Calculated properties

LaYPt₂ in Amm2 | DFT (r2SCAN) (remark: without LO-TO splitting) | maximum zone-center phonon frequency (no LO-TO splitting): 150 1/cm
Pb₂HfNbO₆ in R3m | DFT (r2SCAN) (remark: without LO-TO splitting) | maximum zone-center phonon frequency (no LO-TO splitting): 771 1/cm
BaPtZn2Si in I4mm | hybrid DFT (HSE06) (remark: without LO-TO splitting) | maximum zone-center phonon frequency (no LO-TO splitting): 304 1/cm
Ga₄AlAs₃Sb₂ in R3m, +1.2% biaxial strain in the (10-10) plane | DFT (r2SCAN) (remark: without LO-TO splitting) | maximum zone-center phonon frequency (no LO-TO splitting): 355 1/cm
Hf₂TiSiO₈ in I4̄m2, at 3 GPa | DFT (PBEsol) (remark: without LO-TO splitting) | maximum zone-center phonon frequency (no LO-TO splitting): 970 1/cm
YCa₂SbO₆ in R3 | SevenNet-0 (machine-learned potential) (remark: without LO-TO splitting) | maximum zone-center phonon frequency (no LO-TO splitting): 674 1/cm
La₂CdO₂ in I4/mmm | DFT (r2SCAN) (remark: without LO-TO splitting) | maximum zone-center phonon frequency (no LO-TO splitting): 384 1/cm
LuY₂N₃ in Imm2 | DFT (PBEsol) (remark: without LO-TO splitting) | maximum zone-center phonon frequency (no LO-TO splitting): 552 1/cm
ZnTe in P6₄22, +1.2% biaxial strain in the (11-20) plane | WC (remark: without LO-TO splitting) | maximum zone-center phonon frequency (no LO-TO splitting): 209 1/cm; vs measured: unstrained ZnTe (zinc blende, F-43m): highest zone-centre phonon = 177 cm⁻¹ (single crystal, 300 K, off-resonance Raman)
CdHg₃Te₄ in Amm2, +3.6% shear strain between [001] and [100] | Stillinger-Weber (force field) (remark: without LO-TO splitting) | maximum zone-center phonon frequency (no LO-TO splitting): 192 1/cm
WRh₄Al₃ in P4/mmm | PET-OMat-S (machine-learned potential) (remark: without LO-TO splitting) | maximum zone-center phonon frequency (no LO-TO splitting): 388 1/cm
VCo in Pm3̄m, on the lattice of VRu | DFT (PBEsol) (remark: without LO-TO splitting) | maximum zone-center phonon frequency (no LO-TO splitting): 145 1/cm
ScGa₂Al₂N₅ in R3m, -1% biaxial strain in the (0001) plane | PET-OMat-S (machine-learned potential) (remark: without LO-TO splitting) | maximum zone-center phonon frequency (no LO-TO splitting): 766 1/cm
ScTiAu₄Al₂ in P4/mmm | DFT (LDA) (remark: without LO-TO splitting) | maximum zone-center phonon frequency (no LO-TO splitting): 290 1/cm
NaAgPtBr₆ in P312 | DFT (r2SCAN) (remark: without LO-TO splitting) | maximum zone-center phonon frequency (no LO-TO splitting): 219 1/cm
In₂Al₂AsBi₃ in P4̄m2 | DFT (LDA) (remark: without LO-TO splitting) | maximum zone-center phonon frequency (no LO-TO splitting): 300 1/cm